## Hf$_{3}$GeC$_{2}$ (P6$_{3}$/mmc, No. 194), face: (1 0 0)
DFT-r2SCAN results
E$_{surf}$ of the energetically most favourable (100) termination: 2.00 J m⁻²
work function of the most stable (100) termination: 3.81 eV

## CaHfO$_{3}$ (R$\bar{3}$, No. 148), (0001) facet
DFT-r2SCAN results
surface energy per unit area: 1.0 J m⁻²

## GdAg$_{3}$Br$_{6}$ (C2, No. 5), (10$\bar{1}$) facet
the study of adsorption in HSE06+D4 (starting from r2SCAN+rVV10's structures) results
CO adsorption energy (HSE06+D4): -0.53 eV

## In$_{7}$RhSe$_{20}$ (P1, No. 1)
r2SCAN+rVV10 results
K$_{0}$: 18 GPa

## Li$_{4}$Sr$_{3}$P$_{4}$ (Immm, No. 71)
DFT-r2SCAN results
E$_{form}$: -1.1 eV atom⁻¹

## CuMnGaS$_{3}$ (Cm, No. 8)
r2SCAN+rVV10 results
CB to CB+1 separation ΔE at the CBM k-point: 0.45 eV
minimum VB1–VB2 splitting over states near the VBM: 0.23 eV
minimum eigenvalue of the hole effective-mass tensor: 0.47 m0
effective hole mass m$_{h}$* along the direction of largest mass: 35.12 m0
abs(E$_{v}$↑ − E$_{v}$↓): 0.00 eV
splitting between the top two valence bands at the VBM: 0.84 eV

## MnNi$_{7}$As$_{2}$ (I4/mmm, No. 139), (001) facet
DFT-r2SCAN results
surface energy per unit area: 1.4 J m⁻²

## V5Al2C3 (R-3m), neutral C vacancy, C-rich
DFT-r2SCAN results
E$_{f}$: 1.3 eV

## Sr3Pd2P3 (Cmcm)
DFT-r2SCAN results
volumetric mass density: 5.20 g/cc
energy above the lowest-energy combination of other phases: 34 meV/atom
atomization energy per atom: 4.09 eV atom⁻¹
DOS(E$_{F}$): 0.33 per eV per atom

## alpha-MoSi2 (I4/mmm)
DFT-r2SCAN results
elongation of the equilibrium morphology: 1.07
flatness of the minimum-surface-energy crystal shape: 1
largest {hkl} Wulff area fraction: 27 %
Wulff-shape surface energy Σγ_hkl A$_{hkl}$/ΣA_hkl: 2.39 J m⁻²
formation energy of a 5 nm nanoparticle: -0.222 eV atom⁻¹
sphericity Ψ of the equilibrium particle shape: 0.96

## MnPdGe (Pnma, No. 62)
DFT-r2SCAN results
mean E$_{vac}$ for a set of vacancies: 0.85 eV

## Ba$_{2}$PtO$_{3}$ (Imm2, No. 44), gap: HSE06, wavelength: 589, thickness: 500
DFT-r2SCAN results
calculated Kane energy E$_{P}$ of the lowest direct interband transition: 0.07 eV

## Dy2AuZn16 (R3m), (0001) surface
DFT-r2SCAN results
remark: on the DyZn3 side of (0001), next to Dy and Zn
E$_{FS}$(CH$_{4}$ dissociation, adjacent fragments, r²SCAN): -0.02 eV

## Sm$_{2}$HgO$_{4}$ (C2/m, No. 12)
the study of doping limits (r2SCAN, against HSE06's band edges) results
n-type Fermi-level limit below E$_{C}$: 0.79 eV
E$_{pin}$(p-type) − E$_{VBM}$: 1.02 eV

## ZnPdP$_{2}$O$_{7}$ (Imma, No. 74)
DFT-HSE06 results
calculated direct band gap: 2.15 eV
calculated electronic band gap E$_{g}$ with SOC included: 2.07 eV

## Ba2InI (Cmcm)
r2SCAN+rVV10 results
volume per atom: 39 Å3/atom

## LaMgGa (P$\bar{6}$2m, No. 189), (11$\bar{2}$1) facet
DFT-r2SCAN results
remark: on the LaGa side of (11−21), N next to La, H to La and Mg
E$_{FS}$(NH$_{3}$ dissociation, adjacent fragments, r²SCAN): -1.94 eV

## WIr$_{2}$ (Immm, No. 71)
DFT-r2SCAN results
volume per atom: 15 Å3/atom

## LiMoO$_{3}$ (Cc, No. 9)
r2SCAN+U results
volumetric mass density: 4.90 g/cc
energy above the lowest-energy combination of other phases: 91 meV/atom

## BaAl$_{2}$Si$_{2}$ (I4/mmm, No. 139)
DFT-r2SCAN results
volume per atom: 23 Å3/atom
experimental value: BaAl2Si2 (Pnma): volume = 23.12 Å³/atom (10 K, diffraction)

## 1T-TiS$_{2}$
optB86b-vdW results
magnetic moment: 0.0 μ_B/atom

## RbInTe$_{2}$ (I4/mcm, No. 140)
r2SCAN+rVV10 results
volumetric mass density: 5.27 g/cc
energy above the lowest-energy combination of other phases: -83 meV/atom
atomization energy per atom: 3.02 eV atom⁻¹

## ordered Mg$_{0.75}$Cd$_{0.25}$S (P$\bar{4}$m2, No. 115)
r2SCAN+rVV10 results
E$_{form}$: -1.4 eV atom⁻¹

## InAsS$_{4}$ (I$\bar{4}$, No. 82), Br$_{\mathrm{i}}$
r2SCAN, against HSE06's band edges results
remark: relaxed again to a volume 9% larger than its try's
donor transition level below the conduction band minimum: 1.43 eV
acceptor transition level relative to the valence band maximum: 1.61 eV
depth of the deepest CTL from the closest band edge: 1.43 eV